DFT (PBE) run on PtNi3 intermetallic in C2/m, (100) surface plane, 8.5 Å thin film finished: magnetic moment = 0.65 μB per atom
r2SCAN+rVV10 run on FePd (iron palladium) in P6_3/mmc finished: magnetic moment = 1.66 μB per atom; vs experimental value: Fe0.5Pd0.5 (alloy, Fm-3m): saturation moment per atom = 1.604 μB
DFT (PBEsol) run on WNbVMoO10 in Pmm2 finished: magnetic moment = 0.04 μB per atom
DFT (PBE) run on Fe4Co in I4/m, (110) surface, 9.0 Å film finished: magnetic moment = 2.51 μB per atom
DFT (PBE) run on lanthanum manganese arsenide LaMnAs in P4/nmm, (100) surface plane, 6.0 Å thin film finished: magnetic moment = 0.53 μB per atom
revPBE run on IrCo2Ni intermetallic in Pmmm (remark: not the ground state) finished: magnetic moment = 1.05 μB per atom
DFT (PBEsol) run on LiAg intermetallic, (110)-oriented film, ~11 Å thick, outermost Li replaced by Gd finished: magnetic moment = 1.52 μB per atom
optB86b-vdW run on Al (aluminium), (311)-oriented film, ~11 Å thick, outermost Al replaced by Ti finished: magnetic moment = 0.20 μB per atom
DFT (PBEsol) run on WMn intermetallic in Cmmm, (010) surface plane, 6.4 Å thin film finished: magnetic moment = 0.54 μB per atom
DFT (PBEsol) run on MnP (manganese monophosphide), (001)-oriented film, ~9 Å thick, outermost P replaced by Te finished: magnetic moment = 1.02 μB per atom
r2SCAN meta-GGA run on CoAu intermetallic in P4/mmm finished: magnetic moment = 1.00 μB per atom
DFT (PBE) run on Li2MnCoAs2 in P-4m2, (001) surface, 12.5 Å film (remark: doubtful) finished: magnetic moment = 0.23 μB per atom
DFT-LDA run on L12 AlFe3 in Pm-3m, (111) surface, 6.2 Å film finished: magnetic moment = 1.77 μB per atom
MS2 run on Ru2Co4PtGe2Si2 in P3m1 finished: magnetic moment = 0.35 μB per atom
r2SCAN meta-GGA run on CoCu intermetallic in C2/m finished: magnetic moment = 0.87 μB per atom
DFT-LDA run on marcasite-type chromium diantimonide (010) surface, 16.9 Å thin film finished: magnetic moment = 0.86 μB per atom
RPBE run on Ni3In intermetallic in Pm-3m, (111) surface plane, 6.5 Å thin film finished: magnetic moment = 0.28 μB per atom
rev-vdW-DF2 run on MnPSe3 (manganese selenophosphate) in C2/m finished: magnetic moment = 0.91 μB per atom
DFT (PBEsol) run on TiZr, (100) film, about 8 Å thick ({11-20} on the underlying hexagonal axes), with V for the outermost Ti finished: magnetic moment = 0.34 μB per atom
r2SCAN meta-GGA run on CoAg in P4/mmm finished: magnetic moment = 0.96 μB per atom
vdW-DF-cx run on MnFeSSe in Pmm2 finished: magnetic moment = 0.38 μB per atom
WC run on TiV3Co8Sn4 intermetallic in Pm-3m (remark: doubtful: the smearing may have much effect on the result) finished: magnetic moment = 0.67 μB per atom
r2SCAN meta-GGA run on SrFe2As2 (strontium iron arsenide), (101)-oriented film, ~8 Å thick, outermost As replaced by Bi finished: magnetic moment = 1.07 μB per atom
DFT (PBE) run on Heusler Ni2MnSn in Fm-3m finished: magnetic moment = 1.01 μB per atom; vs experimental value: saturation moment per atom = 1.02 μB
r2SCAN meta-GGA run on TaN (tantalum(III) nitride), (11-20)-oriented film, ~10 Å thick, outermost Ta replaced by V finished: magnetic moment = 0.28 μB per atom
DFT (PBEsol) run on Ir3Ni2PtCu3 intermetallic in P31m finished: magnetic moment = 0.19 μB per atom
DFT (PBE) run on CoPtAl2 intermetallic in P4/mmm finished: magnetic moment = 0.19 μB per atom
DFT (PBE) run on TiAuAg2 intermetallic in P4/mmm, (110) surface plane, 4.8 Å thin film finished: magnetic moment = 0.36 μB per atom
PW91 run on nickel tin bromide NiSnBr6 in R3, ultrathin sheet, N = 2 layers finished: magnetic moment = 0.25 μB per atom
DFT (PBEsol) run on spinel CdCr2Se4 in Fd-3m finished: magnetic moment = 0.86 μB per atom; vs experimental value: saturation moment per atom = 0.8571 μB (powder, SQUID magnetometry at low temperature)
revPBE run on BaSr2CdFe2O6 in Cm finished: magnetic moment = 0.55 μB per atom
DFT (PBE) run on Co (cobalt metal), (001)-oriented film, ~12 Å thick finished: magnetic moment = 1.72 μB per atom